Calculated properties

At the r²SCAN+D3(BJ) level, monoclinic Sr2ScTaO6 in C2/c (remark: without LO-TO splitting) shows a highest optical phonon frequency at Γ of 848 1/cm.

At the PET-OMat-S (machine-learned potential) level, SnGe5N8 in Pm (remark: without LO-TO splitting) shows a highest optical phonon frequency at Γ of 894 1/cm.

At the GGA-PBEsol level, Ge5Si in Imm2 (remark: without LO-TO splitting) shows a highest optical phonon frequency at Γ of 388 1/cm.

At the bond-order (force field) level, trigonal ordered CdSe0.5Te0.5 in P3m1 (remark: without LO-TO splitting) shows a highest optical phonon frequency at Γ of 215 1/cm.

At the RPBE level, B2 SrCd (remark: without LO-TO splitting) shows a highest optical phonon frequency at Γ of 92 1/cm.

At the GGA-PBEsol level, LiMgPtSn in F-43m (remark: without LO-TO splitting) shows a highest optical phonon frequency at Γ of 346 1/cm.

At the MACE-MPA-0 (machine-learned potential) level, orthorhombic TiIrO4 in Cmmm (remark: without LO-TO splitting) shows a highest optical phonon frequency at Γ of 664 1/cm.

According to GGA-PBEsol, hexagonal ordered Ge0.75Sn0.25 in P63mc (remark: without LO-TO splitting) has a highest optical phonon frequency at Γ of 270 1/cm.

At the SevenNet-0 (machine-learned potential) level, Pb2HfTiO6 in R3m (remark: without LO-TO splitting) shows a highest optical phonon frequency at Γ of 773 1/cm.

At the GGA-PBE level, Na4AsBr in I4/mmm (-2% biaxial strain in the (001) plane) (remark: without LO-TO splitting) shows a highest optical phonon frequency at Γ of 214 1/cm.

At the GFN1-xTB (tight binding) level, trigonal InAl2BP4 in P3m1 (+0.75% axial strain in the [0001] direction) (remark: without LO-TO splitting) shows a highest optical phonon frequency at Γ of 635 1/cm.

At the PET-OMat-S (machine-learned potential) level, orthorhombic In2BAs3 in Imm2 (remark: without LO-TO splitting) shows a highest optical phonon frequency at Γ of 575 1/cm.

According to MACE-MPA-0 (machine-learned potential), CoSb2 in Pa-3 (remark: without LO-TO splitting) has a highest optical phonon frequency at Γ of 228 1/cm.

At the SevenNet-l3i5+D3(BJ) (machine-learned potential) level, ferroelectric LiTaO3 in R3c (+2.4% biaxial strain in the (0001) plane) (remark: without LO-TO splitting) shows a highest optical phonon frequency at Γ of 898 1/cm.

At the PET-OMat-S (machine-learned potential) level, monoclinic Nb3CoNi4Si4 in Pm (remark: without LO-TO splitting) shows a highest optical phonon frequency at Γ of 439 1/cm.

According to SevenNet-l3i5 (machine-learned potential), wurtzite magnesium monoxide (remark: without LO-TO splitting) has a highest optical phonon frequency at Γ of 510 1/cm. Experimentally, MgO (rocksalt, Fm-3m) has a highest zone-centre phonon of 396 cm⁻¹ (single crystal, 300 K, infrared spectroscopic ellipsometry).

According to MACE-MPA-0 (machine-learned potential), orthorhombic TaNbWC3 in Imm2 (remark: without LO-TO splitting) has a highest optical phonon frequency at Γ of 568 1/cm.

At the PET-OMat-S (machine-learned potential) level, cubic Zr4Co4Sb3P in P-43m (remark: without LO-TO splitting) shows a highest optical phonon frequency at Γ of 263 1/cm.

According to r²SCAN, cubic CoGe (cobalt monogermanide) in Pm-3m (remark: without LO-TO splitting) has a highest optical phonon frequency at Γ of 175 1/cm.

At the PET-OMAD-S (machine-learned potential) level, trigonal Ga5AlSb6 in P3m1 (remark: without LO-TO splitting) shows a highest optical phonon frequency at Γ of 318 1/cm.

At the GGA-PBE level, alpha-quartz silicon(IV) oxide in P3121 (pressurized to 20 GPa) (remark: without LO-TO splitting) shows a highest optical phonon frequency at Γ of 1119 1/cm. Experimentally, SiO2 (P3221) at ambient pressure has a highest zone-centre phonon of 1157 cm⁻¹ (1.5 K, infrared reflectivity fit).

According to GGA-PBE, cubic Si3C5 in P-43m ((001) plane strained biaxially by -0.75%) (remark: without LO-TO splitting) has a highest optical phonon frequency at Γ of 895 1/cm.

At the GGA-PBE level, rhombohedral TiSn3S8 in R-3m (using the HfSn3S8 cell parameters) (remark: without LO-TO splitting) shows a highest optical phonon frequency at Γ of 308 1/cm.

According to MACE-MPA-0 (machine-learned potential), tetragonal KLaTi2O6 in I-42m (remark: without LO-TO splitting) has a highest optical phonon frequency at Γ of 784 1/cm.